Calculated properties

When Li2CaMgN2 [I-42d, No. 122] is calculated with HSE06, the calculated least direct gap is 3.43 eV.
We ran rev-vdW-DF2 on Cs2Se (dicesium selenide) [P-3m1, No. 164] and found that its calculated least direct gap is 1.95 eV.
When TlHg2SbTe4 [P-3m1, No. 164] is calculated with HSE06, the calculated least direct gap is 0.72 eV.
When Pd2OCl2 (palladium(II) oxide chloride) [I41/amd, No. 141] is calculated with r2SCAN, the calculated least direct gap is 1.23 eV.
We ran HSE06 on LiBePO4 (lithium beryllium phosphate) [Cc, No. 9] and found that its calculated least direct gap is 8.03 eV, its density is 2.63 g/cm³ and its energy above competing phases is 12 meV/atom.
When Cs2Pt (caesium platinide) [Pnma, No. 62] is calculated with r2SCAN, the calculated least direct gap is 2.06 eV.
We ran r2SCAN+U on alpha-sodium ferrite and found that its calculated least direct gap is 2.07 eV.
We ran r2SCAN on RbVO3 [P4mm] and found that its calculated least direct gap is 1.29 eV. As measured, RbVO3 (Pbcm) has a band gap of 3.1 eV (powder, 295 K, diffuse reflectance).